DFT results

[r²SCAN] PdCu6Au5 (P4/mmm): atomic volume = 14 A^3/atom
[r2SCAN+rVV10] ZnInGaS4 (I-4): atomic volume = 22 A^3/atom
[r²SCAN] BaLaPtSi3 (Cmme): atomic volume = 24 A^3/atom
[r2SCAN+rVV10] GeNb2Te4 (P-1): atomic volume = 26 A^3/atom
[r²SCAN] YOsB2 (Pnma): atomic volume = 12 A^3/atom
[r²SCAN] HgCd2ZnO4 (P1): atomic volume = 13 A^3/atom
[r2SCAN+rVV10] YCuTe2 (P3m1): atomic volume = 28 A^3/atom
[r2SCAN+rVV10] LiLa6Cu5Bi8 (I-4): atomic volume = 25 A^3/atom
[r²SCAN] Mo7Se8 (P-1): atomic volume = 21 A^3/atom
[r²SCAN] Sc3HfN4 (Cmmm): atomic volume = 11 A^3/atom
[r2SCANh] Ag16Cd7PdSi8Se24S8 (Cm): atomic volume = 25 A^3/atom
[r2SCAN+U] TiO2 (I4/mmm): atomic volume = 12 A^3/atom [experiment: TiO2 (P42/mnm): volume = 10.40 Å³/atom (diffraction)]
[r2SCAN+rVV10] Ag3HfF7 (Cm): atomic volume = 14 A^3/atom
[r2SCAN+rVV10] Rb4Y11ScHf8O36 (R-3m): atomic volume = 14 A^3/atom
[r²SCAN] KBaB3O6 (P6322): atomic volume = 14 A^3/atom
[r²SCAN] Y2AgPO2 (P63/mmc): atomic volume = 17 A^3/atom
[r²SCAN] MnNi6Ir (Fm-3m): atomic volume = 11 A^3/atom
[r²SCAN] TaNiRh (Ama2): atomic volume = 14 A^3/atom
[GGA-PBEsol] W3CoGa2C (Fd-3m): atomic volume = 13 A^3/atom
[r2SCAN+rVV10] GeTa4Te4 (Pbam): atomic volume = 27 A^3/atom
[r2SCAN+rVV10] NiTiF8 (C2/c): atomic volume = 12 A^3/atom
[r2SCAN+U] CuNb2O6 (Immm): atomic volume = 12 A^3/atom [experiment: CuNb2O6 (Pbcn): volume = 11.26 Å³/atom (diffraction)]
[r2SCAN+rVV10] LiSi4Te (P-3m1): atomic volume = 21 A^3/atom
[r²SCAN] Zr24N31 (R3): atomic volume = 11 A^3/atom